BaRh2H7 in Cmmm by r2SCAN with the coupling to phonons → electronic specific heat coefficient γ calculated with r2SCAN 2.62 mJ/(mol K²)
Li4SrAs2 in R-3m by r2SCAN+rVV10 with independent particles and r2SCAN+rVV10's gap, where absorption reaches 1 per μm (remark: by direct transitions alone, 1.02 eV above the indirect gap) → photon energy at which the absorption coefficient reaches 1 μm⁻¹ 2.27 eV
alpha-hafnium fluoride by DFT (r2SCAN) → average volume per atom 11.9 Å3/atom [observed: HfF4 (C2/c): volume = 11.89 Å³/atom (diffraction)]
orthorhombic InGa2AlSb4 in Pmn21 by r2SCAN+rVV10 → net spin moment 0.00 μ_B/atom
Nb3O7F in Cmm2 by DFT (r2SCAN) → formation energy -2.91 eV per atom
trigonal Sr2(BH4)I3 in P3m1 by hybrid DFT (HSE06) → calculated electronic band gap 4.74 eV
trigonal Cs6OSe2 in P-3m1 by HSE06+D3 → calculated electronic band gap 3.06 eV
rhombohedral CsVNF3 in R3m by DFT (r2SCAN) → net spin moment 0.00 μ_B/atom
cubic CaTl3 in Pm-3m by linear response in PBEsol → electron-phonon interaction constant λ 0.72
hexagonal LiTaB4 in P6/mmm by DFT (PBEsol) → λ_ep⟨(ħω)²⟩ 658 meV², Allen–Dynes logarithmic average frequency 40.4 meV
TiSn2O4 in P42/mbc by r2SCAN+rVV10 → formation energy -2.26 eV per atom
antifluorite dirubidium telluride by DFT (r2SCAN) → D_calc 3.17 g cm⁻³, E_hull (compound itself excluded from the hull) -168 meV/atom, cohesion energy 2.46 eV per atom [observed: Rb2Te (phase not stated): density = 3.62 g/cm³ (pycnometric)]